Computed values

crystal & space group & case & measured & method & remark & highest Γ-point phonon frequency [cm-1] \\
\hline
Fe3PtNi8 & C2/m & - & - & MACE-MPA-0 (machine-learned potential) & without LO-TO splitting & 279 \\
Lu2NiSi3 & P-6m2 & - & - & PET-OMat-S (machine-learned potential) & without LO-TO splitting & 448 \\
ordered Cd₀.₅Zn₀.₅Se₀.₅Te₀.₅ & R3m, rhombohedral & +1.5% uniaxial strain along [1-100] & - & DFT-LDA & without LO-TO splitting & 217 \\
TaW & Cmmm, orthorhombic & -1.2% biaxial strain in the (001) plane & - & rev-vdW-DF2 & without LO-TO splitting & 199 \\
IrWO₅ & Amm2, orthorhombic & - & - & SevenNet-l3i5 (machine-learned potential) & without LO-TO splitting & 830 \\
Ni₂HgSn & P3̄m1, trigonal & - & - & PET-OMat-S (machine-learned potential) & without LO-TO splitting & 242 \\
LiCuZr₄S₈ & F4̄3m, cubic & - & - & SevenNet-l3i5 (machine-learned potential) & without LO-TO splitting & 399 \\
Pt₅Co₄Pd & P4/m, tetragonal & - & - & MACE-MPA-0 (machine-learned potential) & without LO-TO splitting & 212 \\
ZrVSi₂ & P2₁/m, monoclinic & - & - & PET-MAD-S 1.6 (machine-learned potential) & without LO-TO splitting & 449 \\
Ge₂Si & I4̄m2, tetragonal & +1% biaxial strain in the (001) plane & - & DFT-LDA & without LO-TO splitting & 397 \\
ordered Si₀.₅Sn₀.₅ & P3m1, trigonal & - & - & PET-OMAD-S (machine-learned potential) & without LO-TO splitting & 435 \\
BaB₆ & Pm3̄m, cubic & - & - & CHGNet 0.3.0 (machine-learned potential) & without LO-TO splitting & 948 \\
ordered Hf₀.₅Ti₀.₅N & P6̄m2, hexagonal & - & - & PET-OMat-S (machine-learned potential) & without LO-TO splitting & 659 \\
ordered Si₀.₅Ge₀.₅ & Pmma, orthorhombic & - & Si0.5Ge0.5 (diamond-type random alloy, Fd-3m): highest zone-centre phonon = 490 cm⁻¹ (film, 300 K, Raman scattering) & PET-MAD-S 1.6 (machine-learned potential) & without LO-TO splitting & 481 \\
NaCl-type LiH & - & +2% biaxial strain in the (001) plane & unstrained LiH (Fm-3m): highest zone-centre phonon = 590.4 cm⁻¹ (zone-centre TO phonon) & GGA-PBEsol & without LO-TO splitting & 677 \\
CdSnO₂ & P4mm, tetragonal & - & - & CHGNet 0.3.0+D3(BJ) (machine-learned potential) & without LO-TO splitting & 343 \\